First-principles data

formula  space group  case  functional  remark  result  observed
YNi2Si2  I4/mmm  -  DFT (PBEsol)  -  lattice constant a 3.925 Å; lattice constant c 9.450 Å; density 5.988 g/cm³; mean distance to the nearest neighbour 2.428 Å; shortest distance between two atoms 2.279 Å  a = 3.955, c = 9.568 Å (powder, X-ray diffraction)
monoclinic Sn4GeSeTe4  #8  Li(Sn) (site 1 of 4), 25% Li doping  DFT (PBEsol)  -  lattice constant a 7.318 Å; lattice constant b 4.231 Å; lattice constant c 17.76 Å; mean distance from the doped site to its 6 nearest neighbours 2.915 Å; change in volume per atom -6.430 %  -
tetragonal WGeSi  #107  Ga(Ge), 1-in-9 replacement  r2SCAN meta-GGA  -  lattice constant a 3.263 Å; lattice constant c 8.018 Å; mean distance from the doped site to its 10 nearest neighbours 2.675 Å; change in volume per atom 0.013 %  -
monoclinic Sn3S2Se4  #12  -  HSE06@PBE  -  calculated band gap 1.57 eV  -
C54 TiSi2  Fddd  (001) surface, 10.6 Å film  DFT-LDA  -  mean distance to the nearest neighbour 2.495 Å; distance between the film's outermost nuclei 8.459 Å; shortest distance between two atoms 2.474 Å  -
tetragonal NiBaS2 (100)  #129  8.7 Å thick film  DFT (PBE)  doubtful  density of states within about 0.2 eV of the Fermi level 0.767 states/eV per atom  -
TiTaC2  R-3m  W substituting for Ti, 1 in 7  DFT (PBEsol)  -  lattice constant a 3.097 Å; lattice constant c 15.12 Å; mean distance from the doped site to its 6 nearest neighbours 2.175 Å; change in volume per atom 0.085 %  -
beta-TaNO  P21/c  -  SevenNet-l3i5 (machine-learned potential)  -  volume 10.9 Å³ per atom  volume 10.66 Å³/atom (diffraction)